First-principles data

According to LDA (VWN), ordered Ba0.8Ca0.2Se (space group No. 139) (remark: doubtful) has a mean electron mass of 0.42 m_e. According to DFT-LDA, vacancy-ordered double perovskite Rb2SnCl6 (space group Fm-3m) has a lowest optical phonon at the zone centre (negative if imaginary) of 27.71 cm⁻¹, a mean electronic relative permittivity of 3.243, a long-wavelength refractive index (mean over directions) of 1.801 and a birefringence (extraordinary less ordinary index) of 0.000. Experimentally, it has a refractive index of 1.658 (at 589 nm). According to r²SCAN+SOC, MoSi2-type AlAu2 (space group I4/mmm) has a density of states within about 0.2 eV of the Fermi level of 0.230 states/eV per atom and a mean Fermi velocity of 11.80 10⁵ m/s. At the PET-OMAD-S (machine-learned potential) level, ordered In0.5Ga0.5P (space group No. 156) (-1.5% [1-100] uniaxial strain) shows a volume of 22.6 Å³/atom. According to GGA-PBEsol, LaCuGe2Si (space group I4mm) has a volume of 18.5 Å³/atom. At the DFT-LDA level, CsRb2NbSe3Te (space group No. 8) (ε = +3% along [010], all other strain components zero) shows an energy relative to the unstrained cell of 2.802 meV/atom and a uniaxial stress, positive in tension of 0.799 GPa. At the DSH level, CdZn2In2O6 (space group R3m) (+1.5% biaxial strain in the (11-20) plane) shows a theoretical band gap of 2.85 eV. According to HSE, ordered Cd0.2Hg0.8Se (space group No. 82) has a theoretical smallest direct gap of 0.174 eV. At the HSE level, half-Heusler ScAuSn (at a pressure of 8 GPa) shows a volume of 21.0 Å³/atom. In experiments on ScAuSn (F-43m) at ambient pressure, the volume is 22.04 Å³/atom (diffraction). At the r²SCAN level, BaCoF6 (space group No. 166) shows an energy of formation of -2.81 eV/atom. According to BEEF-vdW, Mn2FeGa (space group P4/mmm) has a net moment of 1.75 μB/atom. Experiment gives Mn2FeGa (tetragonal Heusler (D0_22-type), I4/mmm) a saturation moment per atom of 0.1775 μB (5 K, magnetometry). At the HSE level, MgCu2SiSe4 (space group Pmn21) (+4.5% shear strain between [010] and [100]) shows a theoretical band gap of 2.08 eV. At the BEEF-vdW level, Ti2SSe2Te (space group No. 156) shows an energy of formation of -1.06 eV/atom. At the HSE level, CsSrTlI6 (space group No. 149) (in the CsSrInI6 lattice) shows a theoretical smallest direct gap of 1.814 eV. At the GGA-PBEsol level, Nb3Mo3RuIr (space group No. 25) (remark: doubtful) shows a phonon-limited resistivity at 300 K of 88.8 μΩ cm. According to PBEsol+D3(BJ), CsCl-type AuMg has a theoretical band gap of 0.00 eV.